{"compound": "InGaAl2N4", "space_group": "Pm, monoclinic", "system": "(010) biaxial strain, ε = +1.5%", "method": "HSE06@PBE", "computed VBM–CBM gap [eV]": 2.63}
{"compound": "Ge2SeTe", "space_group": "R-3m", "system": "at 0.5 GPa", "method": "GLLB-SC", "computed VBM–CBM gap [eV]": 0.59}
{"compound": "CaSb2TiS6", "space_group": "R3, rhombohedral", "method": "GGA-PBE", "computed VBM–CBM gap [eV]": 0.86}
{"compound": "In5NP3As", "space_group": "Cc, monoclinic", "system": "ordered Cc structure with 47% unlike-atom pairs", "method": "HSE", "computed VBM–CBM gap [eV]": 0.00}
{"compound": "ZrSi5N8", "space_group": "Pm", "method": "HSE06@PBE", "computed VBM–CBM gap [eV]": 4.16}
{"compound": "Ta2Nb2TiWN6", "space_group": "P-6, hexagonal", "method": "GGA-PBE", "computed VBM–CBM gap [eV]": 0.00}
{"compound": "LiLaRu2O6", "space_group": "Imm2, orthorhombic", "method": "GGA-PBEsol", "computed VBM–CBM gap [eV]": 0.00}
{"compound": "wurtzite tin carbide", "method": "PBE0@PBE", "computed VBM–CBM gap [eV]": 2.13}
{"compound": "In3AlAs4", "space_group": "P1, triclinic", "system": "ordered Cm structure with 42% unlike-atom pairs", "method": "HSE06@PBE", "computed VBM–CBM gap [eV]": 0.76}
{"compound": "Sb2Se2Te", "space_group": "R-3m", "system": "+1% biaxial strain in the (0001) plane", "method": "HSE", "computed VBM–CBM gap [eV]": 0.38}
{"compound": "Zr4Ti2NbMoSi8", "space_group": "Cm", "method": "rSCAN", "computed VBM–CBM gap [eV]": 0.00}
{"compound": "MgZnO2", "space_group": "P4/mmm, tetragonal", "method": "HSE06@PBE", "computed VBM–CBM gap [eV]": 3.26, "observed": "MgZnO2 (alloy, P63mc): band gap 4.5 eV (film)"}
{"compound": "CuPt-ordered Ga2AsSb", "space_group": "R3m, rhombohedral", "system": "uniaxial [0001] strain of -3%", "method": "DFT-LDA", "computed VBM–CBM gap [eV]": 0.00, "observed": "unstrained GaAs0.5Sb0.5 (alloy, F-43m): band gap 0.81 eV"}
{"compound": "BaIn2P2", "space_group": "P63/mmc, hexagonal", "method": "GW (G0W0 from PBE)", "computed VBM–CBM gap [eV]": 0.60}
{"compound": "W4Se7S", "space_group": "Cm, monoclinic", "system": "[001], [010] shear strain component = +0.75%", "method": "GFN1-xTB (tight binding)", "computed VBM–CBM gap [eV]": 1.57}
{"compound": "MoReS4", "system": "sheet, +1% biaxial strain in its plane", "method": "PBE+SOC", "computed VBM–CBM gap [eV]": 0.00}